formula, symmetry, system, method, result, experiment
MoSnTe4, P-6m2, -, DFT (LDA), density of states within about 0.2 eV of the Fermi level 0.381 states/eV per atom, -
ordered LiIn0.5Al0.5, Fm-3m, -, DFT (PBEsol), density of states within about 0.2 eV of the Fermi level 0.294 states/eV per atom; mean Fermi velocity 11.28 10⁵ m/s, -
CoIrRuTa, Pmmm, "-1.5% equibiaxial strain in (100), other strain components zero", DFT (PBEsol), "density of states within about 0.2 eV of the Fermi level 0.780 states/eV per atom; mean Fermi velocity 4.221 10⁵ m/s; energy relative to the unstrained cell 13.66 meV/atom; mean in-plane stress, positive in tension -11.03 GPa", -
MoTiN2, P-3m1, -, DFT (PBE), density of states within about 0.2 eV of the Fermi level 0.291 states/eV per atom; mean Fermi velocity 3.482 10⁵ m/s, -
Na, Im-3m, -, PW91, "density of states within about 0.2 eV of the Fermi level 0.434 states/eV per atom; mean Fermi velocity 11.34 10⁵ m/s; Drude plasma energy (mean over directions) 6.173 eV; resistivity times mean free path, ρλ (mean over directions) 14.07 10⁻¹⁶ Ω m²", plasma energy 5.7 eV (by fitting optical data)
NbMoRu2, P4/mmm, "+1.5% biaxial strain in the (100) plane, other dimensions held", DFT (PBE), density of states within about 0.2 eV of the Fermi level 1.141 states/eV per atom, -
RhCuAl4, Cmmm, -, DFT (PBEsol), density of states within about 0.2 eV of the Fermi level 0.404 states/eV per atom, -
Ga2La, P6/mmm, "+1.5% equibiaxial strain in (0001), other strain components zero", DFT (r2SCAN), "density of states within about 0.2 eV of the Fermi level 0.459 states/eV per atom; mean Fermi velocity 5.198 10⁵ m/s; energy relative to the unstrained cell 6.472 meV/atom; mean in-plane stress, positive in tension 2.866 GPa", -
ordered Pt2Ge0.5Si0.5, C2/m, -, DFT (PBEsol), density of states within about 0.2 eV of the Fermi level 0.251 states/eV per atom, -
TaVMoSi6, P2, at 1.5 GPa, DFT (r2SCAN), density of states within about 0.2 eV of the Fermi level 0.372 states/eV per atom, -
carborundum (SiC), P6_3/mmc, -, DFT (LDA), density of states within about 0.2 eV of the Fermi level 0.118 states/eV per atom, -
CoCu, P-6m2, cell parameters taken from RhCo, WC, density of states within about 0.2 eV of the Fermi level 1.137 states/eV per atom; mean Fermi velocity 2.901 10⁵ m/s; spin polarisation near the Fermi level -69.26 %; largest spin moment on one atom 1.857 μB, -